First-principles data

formula; symmetry; case; method; remark; result; measured
NiAl3; C2/m; +2% uniaxial strain along [100]; MEAM (force field); -; volume per atom 14.1 Å3/atom; -
LiHS; Ama2; cell parameters taken from LiHSe; r²SCAN; without LO-TO splitting; highest Γ-point phonon frequency 2661 cm-1; -
Mg3Zn2Te5; I-4m2; -; r2SCAN+rVV10; -; calculated electronic band gap 2.24 eV; -
ZrHf2S4Se2; P3m1; -; DFT-LDA; doubtful: the gap is so narrow that the bands may be inverted; m_h* (harmonic average over directions) 0.270 m_0; -
In4Cr; Im-3m; -; GAM; -; density of states within about 0.2 eV of the Fermi energy 0.137 states/eV per atom; -
GaAl3Sb4; P3m1; -; r²SCAN; doubtful; "average electronic part of the relative permittivity 11.05; n_avg (long-wavelength limit, mean over directions) 3.324"; -
GaIn3Te2SeS; Cm; [001], [010] shear strain component = +2.25%; r2SCAN+rVV10; -; "strain energy 1.160 meV/atom; τ 0.527 GPa"; -
Mo4SnPN2; P-6m2; -; HSE; -; min. optical phonon freq. at Γ (imag. as negative) 76.51 cm-1; -
NbNi2Ga; Immm; -; HSE; -; density of states within about 0.4 eV of the Fermi energy 0.397 states/eV per atom; -
FeCs2F5; P4/mmm; -; HISS; -; "Hill shear modulus 13.10 GPa; Hill-averaged Young's modulus 33.19 GPa; largest normal-mode wavenumber at the simulation cell's Brillouin-zone center 553.5 cm-1; highest spin moment of any atom 4.282 Bohr magnetons; Poisson's ratio (Hill) 0.266; longitudinal wave velocity of the polycrystalline aggregate 3.245 km s⁻¹"; -
NiCuY2; P4/mmm; -; r²SCAN; -; "density of states within about 0.2 eV of the Fermi energy 0.686 states/eV per atom; polarization-averaged intraband plasma energy 5.647 eV; Drude ħω_p (ab-plane component) 5.705 eV; c-axis Drude plasma frequency 5.528 eV; directionally averaged resistivity–mean free path product 8.895 10⁻¹⁶ Ω m²; basal-plane ρλ 8.615 10⁻¹⁶ Ω m²"; -
IrKS2; R3m; -; DFT-LDA; -; volume per atom 19.0 Å3/atom; -
AlGa3Zn2O8; R-3m; -; HSE06+BSE; -; refractive index n at 589 nm with electron-hole interaction 1.919; -
MoTa3Si2; Fmm2; -; vdW-DF3-opt2; -; density of states within about 0.2 eV of the Fermi energy 0.799 states/eV per atom; -
Zn3BeTe4; P-4m2; ε_biax = +2.4% in the (100) plane; r²SCAN; -; volume per atom 28.0 Å3/atom; -
Zn4Mg2SeS4Te; P3; -; HSE; -; formation energy -1.07 eV per atom; -
RhRbTe2; R3m; -; GGA-PBEsol; -; volume per atom 28.9 Å3/atom; -
MgCd5S6; C2/m; -; GGA-PBEsol; -; volume per atom 19.3 Å3/atom; -
Ba3SeO6; R-3; -; MACE-MPA-0+D3(BJ) (machine-learned potential); -; formation energy -2.24 eV per atom; -
CrRbF6; R-3; ε_biax = -3.6% in the (0001) plane; GGA-PBEsol; -; net spin moment 0.12 μ_B/atom; -
Ti2Ta3N5; P-6m2; -; HSE; -; net spin moment 0.19 μ_B/atom; -
AlNaSe2S; Cm; -; DFT-LDA; -; formation energy -0.71 eV per atom; -
Cd2ZnC3N6; C2/m; (010) biaxial strain, ε_∥ = +2%, ε_⊥ = 0; GGA-PBEsol; -; calculated direct band gap 2.290 eV; -
LiNbO3-type SnZnO3; -; [1-100] axis strained uniaxially by +4.5%; r²SCAN; -; "lattice constant a 5.428 Å; c 13.85 Å; density ρ 6.753 g/cm³; average nearest-neighbor distance ⟨d_NN⟩ 2.007 Å; shortest Sn–X distance (X in the first shell) 2.026 Å; maximum distance from Sn to its first-shell neighbors 2.145 Å"; unstrained SnZnO3 (R3c): a = 5.262, c = 14.003 Å (powder)
Y3PdAg2; P-3m1; -; PET-OMAD-S (machine-learned potential); -; bulk modulus B 78 GPa; -
GaAl6BN8; P-4m2; +1% biaxial strain in the (001) plane; r²SCAN; -; "min. optical phonon freq. at Γ (imag. as negative) 213.6 cm-1; directionally averaged lattice thermal conductivity κ_L at room temperature 57.94 W m-1 K-1; 300 K lattice thermal conductivity (LTC) transverse to the c axis 59.01 W m-1 K-1; lattice thermal conductivity parallel to c (300 K) 55.80 W m-1 K-1; average lattice thermal conductivity of the isotopically pure crystal at room temperature 59.29 W m-1 K-1"; -
chalcopyrite SnCdP2; I-42d; [001], [100] shear strain component = +2.25%; HSE; -; calculated electronic band gap 1.12 eV; unstrained SnCdP2 (chalcopyrite, I-42d): band gap 1.17 eV
Ga2Al3P3Bi2; Imm2; -; mBEEF; -; formation energy -0.28 eV per atom; -
ZrSrO3; R3c; -; GGA-PBEsol; -; volume per atom 13.8 Å3/atom; ZrSrO3 (Pnma): volume 13.79 Å³/atom (diffraction)
Sn3RhCa; I4mm; -; r²SCAN; -; "density ρ 6.645 g/cm³; average nearest-neighbor distance ⟨d_NN⟩ 2.740 Å; lattice constant a 4.752 Å; c 11.05 Å; average first-shell bond length around the Sn site 2.800 Å"; -
Zr5Ti; C2/m; -; HISS; doubtful: it relaxed to a cell whose proportions differ from the given one's by over 8%; min. optical phonon freq. at Γ (imag. as negative) -125.8 cm-1; -
CoIn4; I4/m; cell parameters taken from Mg4Co; GGA-PBEsol; -; density of states within about 0.2 eV of the Fermi energy 0.679 states/eV per atom; -